Simulation summary

Task: estimate the r2SCAN+rVV10 result for hexagonal Co4PtNi in #191.
Answer: formation energy -0.05 eV/atom

Q: What does RPA@r2SCAN give for tetragonal LaMoN2 in #123?
A: The formation energy is -1.00 eV/atom.

Q: What does SCAN+rVV10 give for tetragonal ZrIn2Si in #139?
A: The formation energy is -0.28 eV/atom.

Q: What does r2SCAN give for orthorhombic Y4GaAs5 in #44?
A: The formation energy is -1.04 eV/atom.

Task: estimate the PBEsol result for orthorhombic YNiIn2 in #63.
Answer: formation energy -0.51 eV/atom

Q: What does r2SCAN-L give for hexagonal BaGeSb in #187?
A: The formation energy is -0.64 eV/atom.

Task: estimate the PET-OMAD-S (machine-learned potential) result for hexagonal Hf4AuGeC2 in #187.
Answer: formation energy -0.84 eV/atom

Task: estimate the r2SCAN+rVV10 result for tetragonal Sc3SiO in #127.
Answer: formation energy -1.72 eV/atom

Q: What does PET-MAD-S 1.6 (machine-learned potential) give for rhombohedral CsAuH2 in #166 (remark: doubtful: it relaxed to a cell whose proportions differ from the given one's by over 8%)?
A: The formation energy is -0.25 eV/atom.

Q: What does r2SCAN+SOC give for orthorhombic TaRu3Al2 in #65?
A: The formation energy is -0.77 eV/atom.

Task: estimate the LDA result for orthorhombic CoSiO3 in #51 (remark: doubtful: it includes the strain energy of another functional's geometry).
Answer: formation energy -2.03 eV/atom

Q: What does PBEsol give for Sr6Ir3Zn2Cd in Cm?
A: The formation energy is -0.21 eV/atom.

Task: estimate the r2SCAN result for rhombohedral Ba4N2HI in #166.
Answer: formation energy -0.99 eV/atom

Q: What does PBEsol give for monoclinic BePbSn2Te4 in #10?
A: The formation energy is -0.12 eV/atom.

Q: What does PBEsol give for tetragonal ordered Ti0.5Zr0.5SnP in #99?
A: The formation energy is -0.45 eV/atom.

Task: estimate the PBEsol result for hexagonal ReIr3 in #194.
Answer: formation energy -0.15 eV/atom

Task: estimate the PET-MAD-S 1.6 (machine-learned potential) result for tetragonal ordered Rb0.5Na0.5CaP in #99.
Answer: formation energy -0.91 eV/atom

Q: What does PBEsol give for cubic TiMoNiAl in #216?
A: The formation energy is -0.22 eV/atom.

Q: What does HSE06 give for tetragonal TiGeTe in #129?
A: The formation energy is -0.63 eV/atom.

Task: estimate the r2SCAN result for cubic YZn3 in #221.
Answer: formation energy -0.21 eV/atom
Measurements on YZn3 (Pnma) find a formation enthalpy of -158.2 kJ/mol (powder, 298 K, zinc vapour pressure by dew point).

Task: estimate the HSE06 result for orthorhombic Hf3Au6Zn2Ga in #71.
Answer: formation energy -0.46 eV/atom

Task: estimate the OFR2 result for rhombohedral Sc2AsTe in #166.
Answer: formation energy -1.43 eV/atom

Task: estimate the PBEsol result for trigonal TiV2Rh9 in #164.
Answer: formation energy -0.49 eV/atom

Q: What does PBEsol give for Ag2Cu in P4/mmm?
A: The formation energy is 0.07 eV/atom.